Simulation summary

Compound  Space group  System  Functional  Remark  Volume [Å^3/atom]  expt.
Ti2PdNiSi4  Pm  -  MACE-MPA-0 (machine-learned potential)  doubtful: it relaxed to a cell whose proportions differ from the given one's by over 8%  14.7  -
β-germanium nitride  -  +1.5% strain applied along the [1-100] axis  GGA-PBE  -  13.1  -
K2NiF4-type dicalcium silicate  -  +1% (110) biaxial strain  r²SCAN  -  10.8  unstrained Ca2SiO4 (P21/c): volume 14.02 Å³/atom (298 K, diffraction)
TaNbN2  Pmm2  -  MACE-MPA-0 (machine-learned potential)  -  10.9  -
In2TeSe  R3m  at p = 4 GPa  PET-OMat-S+D3(BJ) (machine-learned potential)  -  28.8  -
VSn2  Fddd  +1.6% uniaxial strain along [010]  PET-OMAD-S (machine-learned potential)  -  19.7  unstrained VSn2 (Fddd): volume 20.24 Å³/atom (diffraction)
α-cristobalite GeO2  P41212  +0.8% biaxial strain in the (110) plane  MACE-MPA-0 (machine-learned potential)  -  16.3  unstrained GeO2 (P42/mnm): volume 9.26 Å³/atom (diffraction)
Zn4SiGe3N8  P1  -2.4% strain applied along the [010] axis  PET-OMAD-S (machine-learned potential)  -  11.5  -
γ-nickel  -  -2.25% strain applied along the [110] axis  GGA-PBEsol  -  10.3  unstrained Ni (Fm-3m): volume 10.94 Å³/atom (diffraction)
SnPbSeTe  R3m  -  rVV10  -  32.1  -
TiSn3S4Te4  R3m  -0.8% (0001) biaxial strain  PET-OMat-S (machine-learned potential)  -  28.6  -
Pb3GeSn2  Imm2  -  PET-OMAD-S (machine-learned potential)  -  35.8  -